Simulation summary

Ti₂Ag [#139] (+1.5% strain applied along the [100] axis) was studied in WC, where its V/N equals 16.8 A^3/atom.

Within MACE-MPA-0 (machine-learned potential), alpha-Fe (+3% biaxial strain parallel to (110)) is found to have a V/N of 12.3 A^3/atom. Measurements on unstrained Fe (Im-3m) find a volume of 11.78 Å³/atom (298 K, diffraction).

AuCuIn₂O₂Se₂ [#115] was studied in r2SCAN meta-GGA, where its V/N equals 17.1 A^3/atom.

HfRu₂Cu [#123] was studied in r2SCAN meta-GGA, where its V/N equals 14.6 A^3/atom.